Computed values

SrCr2As2 in I4/mmm by DFT (r2SCAN) (remark: not the ground state) → D(E) averaged from about 0.4 eV below to about 0.4 eV above E_F 0.545 states/eV per atom, electron spin polarization in an energy window around E_F -19.64 %, maximum spin magnetic moment on a single atom 2.725 Bohr magnetons; vs experimental value: ordered moment = 1.9 μB (for Cr, give or take 0.1, at 12 K, by neutron diffraction, on a polycrystal)